DFT results

## HfMoCN in P31m
DFT-PBEsol results
bulk modulus B0: 264 GPa

## Ba2Zn2O2SeTe in P3m1
PET-OMat-S (machine-learned potential) results
bulk modulus B0: 44 GPa

## HfNbCS in P-6m2
PET-MAD-S 1.6 (machine-learned potential) results
bulk modulus B0: 171 GPa

## LaSc3S4 in Pm-3m
DFT-HSE06 results
bulk modulus B0: 98 GPa

## Ti6PdPt in Pm-3
DFT-HSE06 results
bulk modulus B0: 163 GPa

## Cu2MgTiS2Se2 in Fmm2
DFT-PBEsol results
bulk modulus B0: 73 GPa

## MgSnSeO6 in P312
SevenNet-l3i5 (machine-learned potential) results
bulk modulus B0: 111 GPa

## AgZr2Al in P4/mmm
EAM (force field) results
bulk modulus B0: 98 GPa

## Zn5S2Se2Te in R3m
Stillinger-Weber (force field) results
bulk modulus B0: 91 GPa

## MgAuZn2 in I-4m2
DFT-PBEsol results
bulk modulus B0: 93 GPa

## Cd2Ni3Si in R-3m
DFT-HSE06 results
bulk modulus B0: 143 GPa

## NbNS in Immm
DFT-PBEsol results
bulk modulus B0: 155 GPa

## Zr3TiPd2 in Amm2
PET-OMat-S (machine-learned potential) results
bulk modulus B0: 118 GPa

## SrLaAg2As2 in P-3m1
PET-OMat-S (machine-learned potential) results
bulk modulus B0: 55 GPa

## L10 PdCu
DFT-PBEsol results
bulk modulus B0: 185 GPa

## SrZrP2O8 in P-3m1
DFT-PBEsol results
bulk modulus B0: 75 GPa

## NbMnFe in Imma
MACE-MPA-0 (machine-learned potential) results
bulk modulus B0: 173 GPa

## La6CuAuGa4 in I4/mmm
DFT-PBEsol results
bulk modulus B0: 60 GPa

## ScPdSi in P6_3/mmc
DFT-PBEsol results
bulk modulus B0: 134 GPa

## Cd5HgSTe5 in P3m1
PET-OMat-S (machine-learned potential) results
bulk modulus B0: 36 GPa

## Rb3Na3As2 in R-3m
SevenNet-l3i5 (machine-learned potential) results
bulk modulus B0: 13 GPa

## AlB2-type ZrB2 in P6/mmm
DFT-PBEsol results
bulk modulus B0: 251 GPa
measured: bulk modulus 240.1 GPa (single crystal, 300 K, rectangular parallelepiped resonance)

## Ba2MgO3 in P-3m1
PBEsol+D3(BJ) results
remark: doubtful: the cell is unstable against strain in DFT
bulk modulus B0: 95 GPa

## KBaSb in P63/mmc
DFT (LDA) results
bulk modulus B0: 28 GPa

## Ba2SrMn2O8 in R-3m
HISS results
bulk modulus B0: 84 GPa

## CaBi2ZrO6 in R3
DFT-PBEsol results
bulk modulus B0: 91 GPa

## Rh2SnPb3 in Pn-3m
MACE-MPA-0 (machine-learned potential) results
bulk modulus B0: 65 GPa

## PbZnCd2Se2Te2 in Cm
DFT-PBEsol results
bulk modulus B0: 37 GPa

## BaMnSn in P4/nmm
DFT-PBEsol results
bulk modulus B0: 34 GPa

## Ti6Ga2C in P4/mmm
PET-MAD-S 1.6 (machine-learned potential) results
bulk modulus B0: 123 GPa

## VTa3Nb2C3 in P3m1
DFT-PBEsol results
bulk modulus B0: 249 GPa

## SrCaWMoO8 in I-4
PET-OMat-S (machine-learned potential) results
bulk modulus B0: 67 GPa